formula, symmetry, system, functional, remark, result, observed
Tb4C2N, C2/m, -, r2SCAN, 4f moments left out; the magnetic order is undecided, largest local moment 0.04 Bohr magnetons; magnetisation μ0M 0.09 T; modulus of the electron spin polarization P(EF) 71 %, -
BaTe3O7, P21/c, -, r2SCAN's bands fitted to HSE06's (with spin-orbit coupling), -, band gap used in the calculation (HSE06 with spin-orbit coupling) 4.39 eV, -
high-temperature V3O5, -, -, r2SCAN, -, magnetic moment 0.62 μB per atom, -
SrZnSb2(4 1 0) surface, Pnma, -, r2SCAN+rVV10, -, surface formation energy 0.54 J m⁻², -
Na3SbO4, P2/c, -, r2SCAN+rVV10, -, ΔHf -1.88 eV per atom, Na3SbO4 (phase not stated): formation enthalpy = -352 kcal/mol (298 K)
D022 VAl3, I4/mmm, -, r2SCAN, -, magnetic moment 0.00 μB per atom, -
CuAl5S8 thiospinel, -, -, "derived from AMSET without the carriers' screening of phonons (r2SCAN's bands fitted to HSE06's, with spin-orbit coupling), and from the phonons' Boltzmann equation (r2SCAN)", -, maximum p-type thermoelectric figure of merit at 600 K (κL scaled from 300 K) 0.189, -
K2V3O8, P4bm, -, r2SCAN, without LO-TO splitting, highest Γ-point phonon frequency 1011 cm^-1, "highest zone-centre phonon = 972 cm⁻¹ (fresnoite, single crystal, polarised Raman scattering)"
Zr4GaC2, P63/mmc, -, r2SCAN, -, incompressibility 132 GPa, -
Sc3CuAl3Si2(30-31) surface, P-62m, -, r2SCAN, -, WF 4.06 eV, -
Cs2Zn3F8, C2/m, -, r2SCAN, -, volumetric mass density 4.47 g/cm^3; energy relative to the most stable decomposition products 38 meV atom⁻¹; atomisation energy per atom 3.69 eV per atom, -
ZrPtGe, Pnma, -, HSEsol, -, volumetric mass density 11.95 g/cm^3; energy relative to the most stable decomposition products -204 meV atom⁻¹, -
HgZn2S3, Cmc21, -, "MPB, on r2SCAN+rVV10 with the gap of HSE06", -, minimum wavelength for anomalous GVD in a waveguide 812 nm, -
MgMnSiO4, Pnma, -, r2SCAN+U, -, largest local moment 4.24 Bohr magnetons; magnetisation μ0M 0.00 T; E(lowest non-FM order) − E(FM) -14 meV per magnetic atom, -
Sr2LaNbO6, P21/c, -, HSE06, -, calculated minimum direct band gap 4.93 eV, -
LuPtSi, Pnma, (201) surface, r2SCAN, -, surface formation energy 1.64 J m⁻², -